We ran PBEsol on LaTa2Ir2 [Fmmm] and found that its mean density of states in a window of roughly ±0.4 eV centred on E_F is 0.613 states/eV per atom. When Zr2TiSi6 [C222] is calculated with PBEsol+DMFT, the largest long-lived d-shell local moment in the paramagnetic state is 0.107 μ_B, the maximum short-time (τ = 0) d-shell moment is 1.621 μ_B and the ratio of the quasiparticle effective mass to the band mass is 1.041. We ran PET-OMAD-S (machine-learned potential) on Ba2AuAs [R-3m] and found that its isotropic shear modulus μ (Hill approximation) is 11.63 GPa, its polycrystalline Young's modulus (Hill) is 30.15 GPa, its energy relative to the Fm-3m phase is 62.52 meV/atom, its Poisson's ratio (Voigt–Reuss–Hill average) is 0.296, its polycrystalline longitudinal sound velocity is 2.524 km/s and its polycrystalline shear wave velocity is 1.358 km/s. When SrLaIr4 [F-43m] is calculated with HISS, the volume per atom is 18.7 Å³ per atom. We ran r2SCAN on YAu2Si2 [I4/mmm] (remark: without LO-TO splitting) and found that its highest Γ-point phonon frequency is 485 1/cm. When MgB2Se2S2 [Cm] is calculated with r2SCAN, the volume per atom is 19.1 Å³ per atom. We ran vdW-DF-C09 on NaLuPo2 [R-3m] (+2.4% [11-20] uniaxial strain, lateral dimensions fixed) and found that its strain energy is 3.743 meV/atom and its σ (uniaxial, tension positive) is 1.502 GPa. We ran PBEsol on chalcopyrite Ga2AsP [I-42d] and found that its Γ-point frequency of the computational cell's topmost phonon branch is 364.3 1/cm. We ran PET-OMat-S (machine-learned potential) on ordered AlP0.75Sb0.25 [Amm2] and found that its volume per atom is 23.0 Å³ per atom. When AgIr2CuAl4 [P4mm] is calculated with PBEsol, the formation enthalpy is -0.52 eV/atom. We ran HSE06 on In3Ga4SbAs6 [Cm] and found that its calculated lowest direct bandgap is 0.329 eV and its hole effective mass (harmonic mean over directions) is 0.081 m_0. We ran EAM (force field) on hcp Al [P63/mmc] and found that its volume per atom is 17.0 Å³ per atom. In experiments on Al (Fm-3m), the volume is 16.41 Å³/atom (diffraction).